Simulation summary

GaInCu2Te2Se2 [P1, No. 1] by HSE → theoretical band gap 1.11 eV
CsCu3S2 [C2/m] by HSE → mean distance from the Cs site to its 20 nearest neighbours 3.835 Å
GaRhLa2 [P4/mmm, No. 123] by rSCAN → density of states within about 0.2 eV of the Fermi level 0.767 states/eV per atom, mean Fermi velocity 4.174 10⁵ m/s
B1 magnesium telluride, +3% isotropic strain within the (111) plane by PET-OMat-S+D3(BJ) (machine-learned potential) → energy relative to the unstrained cell 14.82 meV/atom, mean in-plane stress, positive in tension 2.946 GPa
Cr3V [Immm, No. 71] by DFT-LDA → density of states within about 0.2 eV of the Fermi level 0.558 states/eV per atom, mean Fermi velocity 5.252 10⁵ m/s
Rb3LaBr6 [C2/m], on the lattice of Rb3LaCl6 by DD-RSH-CAM → theoretical band gap 7.49 eV
ZrAg3NaTe4 [P-43m, No. 215] by r²SCAN → hole mass (harmonic mean over directions) 0.516 m_e
BiCdNa [F-43m, No. 216] by MACE-MPA-0 (machine-learned potential) → longitudinal speed of sound in a polycrystal 2.528 km/s, transverse speed of sound in a polycrystal 1.276 km/s, elastic Debye temperature 135.7 K
AgZn2AlS3O [Cm] by GGA-PBEsol → theoretical band gap 1.02 eV
Ga2Fe2YC [P4/mmm, No. 123], +1.5% isotropic strain within the (001) plane by optB88-vdW → density of states within about 0.2 eV of the Fermi level 0.751 states/eV per atom, energy relative to the unstrained cell 6.943 meV/atom, mean in-plane stress, positive in tension 5.184 GPa
LaPt5Al2 [I4/mmm] by PET-OMat-S (machine-learned potential) → lowest optical phonon at the zone centre (negative if imaginary) 60.80 cm⁻¹
MnCaAs [P4/nmm, No. 129] by r2SCAN+D3(BJ) (remark: doubtful) → shear modulus (Hill average) 47.76 GPa, Young's modulus (Hill average) 114.7 GPa, elastic constant C11 130.0 GPa, elastic constant C12 40.93 GPa, elastic constant C13 31.31 GPa, elastic constant C33 111.1 GPa
AlGaB2P4 [Amm2, No. 38] by HSE → lattice constant a 3.483 Å, lattice constant b 6.960 Å, lattice constant c 10.37 Å, density 3.201 g/cm³, mean distance to the nearest neighbour 2.112 Å, shortest distance from P to its first shell of neighbours 2.048 Å
NbCo2Cu [Fm-3m], on the lattice of NbCo2Al by HSE → theoretical band gap 0.00 eV
CoMo [Pm-3m] by r²SCAN (remark: not the ground state) → density 9.552 g/cm³, mean distance to the nearest neighbour 2.596 Å, lattice constant a 2.997 Å, mean distance from the Mo site to its 8 nearest neighbours 2.596 Å
ordered Cd0.8Zn0.2Se [R-3m, No. 166] by r²SCAN → density of states within about 0.2 eV of the Fermi level 0.212 states/eV per atom
GaIn2Ir3Fe3Ti3 [Imm2, No. 44] by HSE → energy of formation -0.38 eV/atom
trinickel aluminide (Ni3Al) [Fm-3m, No. 225] by DFT-LDA (remark: without LO-TO splitting) → top optical phonon 341 cm-1
Si5CGe4 [R3m, No. 160], -2% [0001] uniaxial strain by GGA-PBEsol → density of states within about 0.2 eV of the Fermi level 0.091 states/eV per atom, energy relative to the unstrained cell 4.615 meV/atom, uniaxial stress, positive in tension -3.898 GPa
YNbP2 [R-3m] by r2SCAN+SOC → density of states within about 0.2 eV of the Fermi level 0.365 states/eV per atom, mean Fermi velocity 4.590 10⁵ m/s
Zn2Rh2CaB [P4/mmm, No. 123] by HISS → lowest optical phonon at the zone centre (negative if imaginary) 118.8 cm⁻¹
fluorite-type CuAl2 [Fm-3m, No. 225] by TM → volume 15.5 Å³/atom; vs measured: CuAl2 (I4/mcm): volume 14.96 Å³/atom (diffraction)
Mg2ZnC3N6 [C2/m] by GGA-PBEsol (remark: doubtful: it relaxed to a cell whose proportions differ from the given one's by over 8%) → bulk modulus 110 GPa
Co2CaGe2 [I4/mmm, No. 139] by HISS → theoretical band gap 0.00 eV